Formula & Symmetry & measured & Theory & G-modulus [GPa] & Modulus of elasticity [GPa] \\
\hline
BYNO & Fm-3m & Young's modulus = 217 GPa (nanoindentation) & r²SCAN & 85 & 214 \\
Cr2P4O13 & P21/c & - & r2SCAN+U & 58 & 136 \\
rock salt titanium carbide & Fm-3m & shear modulus = 182 GPa (cubic, polycrystal, 293 K, isotropic average from single-crystal data), Young's modulus = 451 GPa (NaCl type, 298 K) & r²SCAN & 193 & 466 \\
Nb₄C₃ & Cmmm & - & r²SCAN & 153 & 384 \\